DFT results

compound & space group & case & functional & result & experimental value \\
\hline
ZrHfN$_2$(11$\bar{2}$0) surface & P$\bar{6}$m2 & 6.3 Å thick film & PET-MAD-S 1.6 (machine-learned potential) & surface energy 2.65 J/m2 & - \\
KI(110) surface & Pm$\bar{3}$m & 15.4 Å thick film & PBE0@PBE & calculated smallest direct gap 4.682 eV & bulk KI (rocksalt, Fm-3m): band gap = 6.2 eV \\